First-principles data

crystal; space group; case; measured; functional; remark; calculated band gap E_g [eV]
CaIrY; -; (110)-oriented film, about 7 Å thick, with La for the outermost Ca; -; SCAN+rVV10; -; 0.00
Cu2O; P43212; -; Cu2O (cuprite, Pn-3m): band gap 2.17 eV; HISS; -; 1.65
V12AsP3; Fm-3; -; -; PBEsol+DMFT; -; 0.00
V3W5; P4/mmm; (110) surface, 6.5 Å film; -; HSE06; -; 0.00
CaLaNi8Sr2; R3m; -; -; r2SCAN; -; 0.00
SbSc2Se; Pnma; -; -; r2SCAN+rVV10; -; 0.00
L12 PbPt3; -; -; -; BEEF-vdW; -; 0.00
ordered In0.5Ga0.5O(10-10) slab; R-3m; 3.5 Å film; -; r2SCAN; -; 0.00
A-type La2O3; -; -; band gap 5.5 eV; r2SCAN; -; 4.24
H6K2NiPd(11-20) slab; P-3m1; 5.6 Å film; -; HSE06; -; 0.83
RbScPo2; R-3m; -; -; LC-ωPBE; -; 5.47
Sc2InN3; Pmmn; (010) surface, 9.1 Å film; -; HSE06; -; 2.15
InMg2SnSr(100) slab; I4mm; 9.3 Å film; -; HSE06; -; 0.00
CdISbSe2(110) slab; C2/m; 7.9 Å film; -; HSE06; -; 2.55
Al2GaN3; P31m; -; Al2GaN3 (alloy, P63mc): band gap 4.87 eV (film, optical transmittance and reflectance); PBEsol; -; 3.33
Fe3Pd4RuSc8; I4/mmm; -; -; TM; -; 0.00
AgIn2Ni2; -; (11-20)-oriented film, about 9 Å thick, with Au for the outermost Ag; -; r2SCAN; -; 0.00
Au3GaInSb(100) slab; P21/m; 7.7 Å film; -; HSE06; -; 0.00
MnAu3; P63/mmc; (0001) surface, 4.7 Å film; -; PBEsol; not the ground state; 0.00
Hf2Ni2Ti(001) slab; Immm; 4.2 Å film; -; HSE06; -; 0.00
F6KMnV(11-20) slab; P312; 8.2 Å film; -; r2SCAN; doubtful; 0.99
half-Heusler HfIrAs; F-43m; -; -; r2SCAN0; -; 1.10
Al2Cu3Y2; C2/m; -; -; PBEsol; -; 0.00
IrLa(10-10) slab; P63/mmc; 11.5 Å film; -; PBEsol; -; 0.00
ordered Sc0.5In0.5N(11-20) slab; P3m1; 5.3 Å film; -; HSE06; -; 1.81
PtSrZn(11-20) slab; P-6m2; 4.3 Å film; -; HSE12s+SOC; -; 0.00
Ag4Ge2Sr(100) slab; Cmmm; 11.0 Å film; -; PBEsol; -; 0.00
AgAl7(11-20) slab; R-3m; 7.2 Å film; -; HSEsol; -; 0.00
kotulskite (PdTe); -; -; band gap 0 eV (a metal, no gap); HSE06; -; 0.00
BiSbTe3; Pmn21; atomically thin sheet, 2 layers; -; r2SCAN+D3(BJ); -; 0.87
Fe3As; P63/mmc; -; -; r2SCAN+rVV10; -; 0.00
N4Ti2Zr; Cmcm; -; -; HSE06; -; 0.00